Formula  Space group  Functional  Volume per atom [Å^3/atom]  lab value
Ni3AgAs3  C2/m  r²SCAN+rVV10  14.6  -
ScTi2Mn  P4/mmm  r2SCAN  18.6  -
Pt2TiO6  P2/m  HSE06  10.5  -
Fe8Ti3O18  P3  r²SCAN+U  10.5  -
ScCoBi7  C2/m  r²SCAN+rVV10  30.2  -
BaHfTe2  Pmmn  r2SCAN  35.5  -
Li4IrO4  P2/c  r2SCAN  9.9  -
CaRhGa2  Cmcm  r2SCAN  19.0  -
Sc2B  P-3m1  r2SCAN  17.5  -
LaCo2As3  C2/c  r²SCAN+rVV10  17.3  -
Hf2PtAl  Amm2  r2SCAN  18.8  -
Ag2BeF6  P2/c  r2SCAN  12.3  -
Nd2PdPb  P21/m  r2SCAN  28.3  -
BaWF8  P42/mbc  r2SCAN  13.1  -
AgSbTe3  C2/m  r²SCAN+rVV10  30.7  -
BaVAg6  C2/m  r2SCAN  21.1  -
VO(PO4)  P4/n  r²SCAN+rVV10  10.9  VO(PO4) (Pnma): volume 11.87 Å³/atom (diffraction)
RuSb  P63/mmc  r²SCAN+rVV10  18.8  RuSb (Pnma): volume 18.15 Å³/atom (diffraction)
ZrMoO5  Pnma  r²SCAN+rVV10  19.2  -
BaAu3GaS4  C2/m  r2SCAN  26.5  -
InSn2Bi  Pmmn  r²SCAN+rVV10  36.5  -
WFeBi2  P4/nmm  r²SCAN+rVV10  23.2  -
Ni2PtO4  Cmmm  r²SCAN+U  10.9  -
VCo3Be2  P-3m1  r2SCAN  9.6  -